First-principles data

FeRhO6S in No. 2 by r2SCAN+U+rVV10 => density 4.86 g/cm³, energy above competing phases 64 meV/atom
FeO2 in No. 12 by r2SCAN+U+rVV10 => volume 10 Å³ per atom [lab value: FeO2 (P1): volume 14.21 Å³/atom (diffraction)]
Ga3SbSe3 in No. 160 by r2SCAN+rVV10 => net moment 0.0 μB per atom
Ga2Te3 in No. 44 by derived from r2SCAN and from the RPA on formation and cohesion (on r2SCAN's orbitals) => excess of the RPA's formation energy over the functional's -0.01 eV per atom
Ca2OSe in No. 129 by r2SCAN meta-GGA => net moment 0.0 μB per atom
Be2ZnP2 in P-4m2, (100) surface by r2SCAN meta-GGA => ionization potential 4.6 eV
Y2Si in No. 38 by r2SCAN meta-GGA (remark: the magnetic order is undecided) => largest atomic moment 0.17 μB, magnetisation 0.08 T, size of the spin polarisation at Fermi level 23 %, lead of parallel spins over the best other order 0.0 meV per magnetic atom
TcOsSb4 in P2/m, (011) surface by r2SCAN meta-GGA => surface energy 1.0 J/m²